{"formula": "HoCoO3", "sg": "Pnma, no. 62", "xc": "PBE", "volume [Å³/atom]": 10.4, "expt.": "volume = 10.27 Å³/atom (diffraction)"}
{"formula": "PbFCl-type BaClF", "xc": "r²SCANh", "isotropic shear modulus [GPa]": 21.0, "isotropic Young's modulus [GPa]": 54.9, "isotropic Poisson's ratio": 0.305, "elastic constant C11 [GPa]": 77.8, "elastic constant C12 [GPa]": 25.9, "elastic constant C13 [GPa]": 37.4, "expt.": "C11 = 71.9 GPa (sound velocities), C12 = 28.2 GPa (sound velocities), C13 = 31.9 GPa (sound velocities)"}
{"formula": "CoSb3", "sg": "Im-3, no. 204", "xc": "AM05", "bulk modulus [GPa]": 96, "expt.": "bulk modulus = 84 GPa (skutterudite)"}
{"formula": "La3Ni", "sg": "Pnma, no. 62", "xc": "MS2", "net magnetic moment [μB/atom]": 0.00}
{"formula": "B19 TiPt", "xc": "HSE06+D3", "lattice constant a [Å]": 4.520, "lattice constant b [Å]": 2.715, "lattice constant c [Å]": 4.770, "expt.": "a = 4.592, b = 2.761, c = 4.838 Å (powder, on the paper's own axes)"}
{"formula": "PbCl2-type ThS2", "sg": "Pnma, no. 62", "xc": "r²SCAN0", "calculated band gap [eV]": 2.75}
{"formula": "kieserite-type FeSO4·H2O", "xc": "BLYP", "lattice constant a [Å]": 7.076, "lattice constant b [Å]": 7.899, "lattice constant c [Å]": 7.873, "cell angle β [degrees]": 114.74, "expt.": "a = 7.04, b = 7.576, c = 7.745 Å (single crystal, 113 K, single-crystal XRD, on the paper's own axes)"}
{"formula": "omeiite (OsAs2)", "sg": "Pnnm, no. 58", "case": "at the r2SCAN geometry", "xc": "G0W0 from r²SCAN, plus r²SCAN's shift by spin-orbit coupling", "calculated least direct gap [eV]": 1.19}